DFT results

formula, space group, system, method, remark, result, observed
Cu3N, Pm-3m, -, BLYP, -, highest phonon frequency as q → 0 including the nonanalytic term 588 cm⁻¹; νLO(Γ) 588 cm⁻¹, -
Ba₂GdInTe₅, No. 36, -, AM05, -, cell volume per atom 35.8 Å³ per atom, "volume = 35.32 Å³/atom (153 K, diffraction)"
CsCl-type TlBr, Pm-3m, -, HSEsol, -, ΔHf -0.86 eV per atom, formation enthalpy = -41.27 kcal/mol (298 K)
hexagonal Mn₃Ge, -, -, r²SCAN+D3, -, Mn spin moment 3.59 Bohr magnetons, "ordered moment = 2.2 μB (for Mn, give or take 0.1, at 10 K, by polarised neutron diffraction, on a single crystal)"
rhombohedral bismuth triiodide, No. 148, -, vdW-DF2, -, ΔHf -0.46 eV per atom, formation enthalpy = -151 kJ/mol (298 K)
aluminum iodide, No. 14, -, r²SCAN+D4, -, lattice constant a 9.674 Å; cell length b 6.149 Å; unit cell dimension c 12.032 Å; β 108.00 degrees, -
orthorhombic lithium gallium selenide, -, -, AM05, -, ΔHf -0.89 eV per atom, -
BST50, No. 225, on the r2SCAN structure, HSE06, -, computed bandgap energy 3.27 eV, "Ba0.5Sr0.5TiO3 (alloy, Pm-3m): optical gap = 3.96 eV (film)"
HfAg, No. 129, -, r²SCAN+D3, -, lattice constant a 3.405 Å; unit cell dimension c 6.554 Å, -
Th3P4-type La₃Te₄, -, -, r²SCAN, -, ΔHf -1.86 eV per atom, -
orthorhombic bixbyite manganese(III) oxide, -, -, r²SCAN+D3, -, lattice constant a 9.364 Å; cell length b 9.429 Å; unit cell dimension c 9.360 Å, "a = 9.408, b = 9.449, c = 9.374 Å (2 K, neutron powder diffraction, on the paper's own axes)"
α-bismuth oxide, -, -, optB86b-vdW, -, lattice constant a 5.899 Å; cell length b 8.109 Å; unit cell dimension c 7.464 Å; β 112.38 degrees, "a = 5.849, b = 8.164, c = 7.504 Å (alpha, monoclinic, 300 K, synchrotron powder XRD, on the paper's own axes)"
fcc iridium, -, -, rVV10, -, shear modulus (isotropic average) 204 GPa; polycrystalline elastic modulus E 505 GPa; Poisson's ratio of a randomly oriented polycrystal 0.238; c11 538 GPa; c12 213 GPa; c13 213 GPa, "shear modulus = 209 GPa (fcc), Young's modulus = 515 GPa (fcc), Poisson's ratio = 0.26 (fcc, 293 K), C11 = 600 GPa (fcc, 298 K, adiabatic), C12 = 242 GPa (single crystal, 300 K)"
chromium(II) chloride, No. 58, -, BLYP, it relaxed far from the starting structure, cell volume per atom 75.0 Å³ per atom, volume = 22.88 Å³/atom (diffraction)
C15 LuRh₂, -, -, PBE0, -, magnetic moment per atom 0.00 μB per atom, -
Cu3Au-type HfRh₃, -, -, revPBE+D3, -, cell volume per atom 14.7 Å³ per atom, volume = 14.96 Å³/atom (diffraction)
monoclinic CuO, C2/c, -, HSE06+D3, -, highest phonon frequency as q → 0 including the nonanalytic term 682 cm⁻¹, -
NaSc(SeO₃)₂, No. 62, -, RPBE, -, cell volume per atom 16.0 Å³ per atom, "volume = 14.24 Å³/atom (298 K, diffraction)"
chalcopyrite zinc tin phosphide, No. 122, -, revPBE+D3, -, lattice constant a 5.598 Å; unit cell dimension c 11.234 Å, "a = 5.65, c = 11.3 Å"
NbSe3, P21/m, -, "optB86b-vdW, Reuss's bound, as under hydrostatic pressure", -, B0 41 GPa, -
bismuth oxyselenide, No. 139, -, PBE, -, lattice constant a 3.926 Å; unit cell dimension c 12.408 Å, "a = 3.88, c = 12.16 Å (tetragonal layered)"
chalcopyrite ZnGeP2, I-42d, -, PBE+D3, -, shear modulus (isotropic average) 50.8 GPa; polycrystalline elastic modulus E 126 GPa; Poisson's ratio of a randomly oriented polycrystal 0.244; c11 128 GPa; c12 58.6 GPa; c13 59.9 GPa, -
Tl-2212 (Tl-2212), -, -, rVV10, -, cell volume per atom 15.2 Å³ per atom, volume = 14.52 Å³/atom (diffraction)
alpha-scandium, -, -, optB86b-vdW, -, B0 57 GPa, "bulk modulus = 56.6 GPa (α, close-packed hexagonal, 300 K)"